Computed values

At the DFT (PBEsol) level, Ni5Cu7 (P3m1) (at 1.5 GPa) shows a calculated band gap of 0.00 eV.
According to MGGAC, HgInTeI (P3m1, #156) (+1.6% biaxial strain in the (0001) plane) has a calculated band gap of 1.46 eV.
At the DFT (PBEsol) level, Nb2V2Pt (P2/m, #10) shows a calculated band gap of 0.00 eV.
At the WC level, In4PAs2Sb (I-4, #82) shows a calculated band gap of 0.00 eV.
According to GW (G0W0 from HSE06), C10H10Br4N2Pt (C2/m) (on the lattice of C10H10Cl4N2Pt) has a calculated band gap of 2.94 eV.
According to DFT (r2SCAN), Fe9Co2Ni (P4/mmm, #123) has a calculated band gap of 0.00 eV.
At the DFT-LDA level, C8H4N2S2 (P2_1/c, #14) shows a calculated band gap of 2.82 eV.
According to DFT-LDA, MnAl2Ge (Cmcm) (no spin) has a calculated band gap of 0.00 eV.
According to HSEsol, Sr2ScNbO6 (P4/mbm, #127) has a calculated band gap of 2.20 eV.
According to PBEsol+DMFT, Fe7Co2 (P-3m1, #164) (+1% biaxial strain in the (0001) plane) has a calculated band gap of 0.00 eV.
At the hybrid DFT (HSE06) level, PrSeCl (P4/nmm, #129) shows a calculated band gap of 1.43 eV.
Experimentally, unstrained CdO (rocksalt, Fm-3m) has a band gap of 0.84 eV (300 K, indirect). According to hybrid DFT (HSE06), CdO (Fm-3m) (-1% biaxial strain in the (001) plane) has a calculated band gap of 0.86 eV.
At the sX-LDA level, Ta3In2S6 (R32, #155) shows a calculated band gap of 0.00 eV.
According to r²SCAN+D3(BJ), MgAl2GeO6 (P-3m1, #164) has a calculated band gap of 0.43 eV.
At the GW (G0W0 from PBEsol) level, C12H16NiO2S8 (P-1, #2) (at 2 GPa) shows a calculated band gap of 1.50 eV.
At the r²SCAN+rVV10 level, Hf3Mo2Se9Te (P3m1, #156) (at 2 GPa) shows a calculated band gap of 0.00 eV.
According to hybrid DFT (HSE06), Sc2Ti2WAl3 (I-4m2, #119) has a calculated band gap of 0.00 eV.
At the HSE06+D3(BJ) level, In2SSeTe (Pm, #6) shows a calculated band gap of 0.97 eV.
In experiments on unstrained YNbO4 (C2/c), the band gap is 4.1 eV (powder, absorption edge and luminescence excitation). According to DFT (r2SCAN), fergusonite YNbO4 (C2/c) (-0.75% biaxial strain in the (010) plane) has a calculated band gap of 4.10 eV.
At the hybrid DFT (HSE06) level, MgCd3SeSTe2 (Cm, #8) shows a calculated band gap of 1.72 eV.
At the hybrid DFT (HSE06) level, Ni5InAs (P4/mmm, #123) shows a calculated band gap of 0.00 eV.
According to hybrid DFT (HSE06), Sn4SO7 (R3, #146) has a calculated band gap of 1.48 eV.
At the GW (G0W0 from PBEsol) level, pyrite-type GeN2 (+0.5% biaxial strain in the (001) plane) shows a calculated band gap of 3.62 eV.
At the GW (G0W0 from r²SCAN) level, Tl2MnSnTe4 (I-42m, #121) (+1% biaxial strain in the (001) plane) shows a calculated band gap of 1.14 eV.
According to DFT (PBEsol), CuPtNi2Al2 (Amm2, #38) (+1.6% uniaxial strain along [001]) has a calculated band gap of 0.00 eV.
At the LDA (VWN) level, Mg2GdCu (I4/mmm) (on the lattice of Mg2GdAg) shows a calculated band gap of 0.00 eV.
At the BLYP level, MnGa2Al6 (P-62m) shows a calculated band gap of 0.00 eV.
At the HISS level, NaCrHfTe4 (Cm, #8) (spins alternating (110) planes) shows a calculated band gap of 0.87 eV.
At the CAM-B3LYP level, B6As5Sb (Pm, #6) shows a calculated band gap of 4.47 eV.
In experiments on Au3Cu (Pm-3m), the band gap is 0 eV (ordered L1_2, metallic, no gap). At the r²SCAN+D3(BJ) level, L12-ordered Au3Cu shows a calculated band gap of 0.00 eV.
According to DFT (PBEsol), BaSb (P-62m, #189) (remark: doubtful: the gap is so narrow that the bands may be crossed or inverted) has a calculated band gap of 0.14 eV.
At the DFT-LDA level, Ti5Ir (P4/mmm) shows a calculated band gap of 0.00 eV.